Computed values

We ran GGA-PBEsol on AgCuAl [P3m1] (at 9 GPa) and found that its volume is 13.6 Å³/atom.
We ran GGA-PBE on GeBiSbSe4 [I-4m2] and found that its volume is 28.0 Å³/atom.
When LaYCo₄Au₄As₄ [Pm] is calculated with GGA-PBE, the density of states within about 0.4 eV of the Fermi level is 0.753 states/eV per atom, the spin polarisation near the Fermi level is -18.04 % and the largest spin moment on one atom is 0.550 μB.
When Si2CGe [I-42d] (+1.5% biaxial strain in the (100) plane, other dimensions held) is calculated with PBE0@PBE, the calculated smallest direct gap is 1.712 eV.
We ran GGA-PBE on cubic BaZrO₃ [Pm3̄m] (+2% biaxial strain in the (111) plane) and found that its energy relative to the unstrained cell is 10.44 meV/atom and its mean in-plane stress, positive in tension is 5.574 GPa.
When Cd2SeTe [P3m1] (-2% uniaxial strain along [1-100]) is calculated with GGA-PBEsol, the mean transverse strain is 0.699 %.
When a sheet of GeSb2Te4 (+1% biaxial strain in its plane) is calculated with GGA-PBE, the energy relative to the unstrained cell is 1.238 meV/atom and the mean in-plane stress, positive in tension is 1.041 N/m.
We ran PET-OMat-S (machine-learned potential) on Mn₃Co₃Ni₂N₂ [P4̄m2] and found that its volume is 10.4 Å³/atom.
We ran GGA-PBEsol on CaMgSc₄Se₈ [F4̄3m] and found that its energy of formation is -1.63 eV/atom.
When a sheet of ordered In₀.₇₅Ga₀.₂₅Se is calculated with GGA-PBE (remark: doubtful), the electron affinity is 4.57 eV.
We ran GGA-PBEsol on Sn₂Si₃CGe₄ [R3m] (at 2 GPa) and found that its change in volume is -2.407 %.
We ran rev-vdW-DF2 on BiSbTe₃ [R3m] (-2.25% biaxial strain in the (0001) plane, other dimensions held) (remark: doubtful: the gap is so narrow that the bands may be crossed or inverted) and found that its calculated band gap is 0.07 eV.
We ran GLLB-SC on ordered Mg₀.₂₅Zn₀.₇₅O [I4̄2m] (-0.75% biaxial strain in the (001) plane) and found that its calculated band gap is 3.18 eV. When Mg0.25Zn0.75O (alloy, wurtzite, P63mc) is measured, the band gap is 3.8 eV (film, 300 K, optical absorption).
We ran LDA on MgAl₂CGe [P3m1] (+1.2% uniaxial strain along [0001]) and found that its volume is 15.1 Å³/atom.
When Ta₂IrCo₅ [Amm2] (-3.6% biaxial strain in the (010) plane) is calculated with GGA-PBEsol, the volume is 11.7 Å³/atom.
When CuCo2AlO4 [C2/m] is calculated with PET-OMAD-S (machine-learned potential), the lowest optical phonon at the zone centre (negative if imaginary) is 101.4 cm⁻¹.
We ran PBE+D3(BJ) on WSnS₃Se [Pm] and found that its density of states within about 0.4 eV of the Fermi level is 0.334 states/eV per atom.
When Ta₂Nb₄AsP₅ [Imm2] (-0.75% biaxial strain in the (001) plane) is calculated with GGA-PBEsol, the longest distance from Nb to its first shell of neighbours is 2.591 Å and the strain normal to the (001) plane is 0.846 %.
We ran r²SCAN on hexagonal LiO (+1.5% biaxial strain in the (0001) plane, other dimensions held) and found that its mean electron mass is 0.89 m_e.
We ran PW91 on a sheet of ScAsSe₂Te (remark: doubtful) and found that its electron affinity is 4.36 eV.
We ran HSE on ZrTiS4 [P-3m1] (remark: doubtful: the step to a band edge, which was taken from another method's bands, may not hold here) and found that its calculated smallest direct gap is 1.073 eV.
We ran PW91 on ordered Ga₀.₅Al₀.₅Sb [P3m1] and found that its volume is 30.3 Å³/atom.
We ran LDA on LaNi₂Ge₂ [I4/mmm] and found that its density of states within about 0.2 eV of the Fermi level is 0.771 states/eV per atom.
When SrLaNi3O7 [Cm] is calculated with PBE+U, the net moment is 0.00 μB/atom.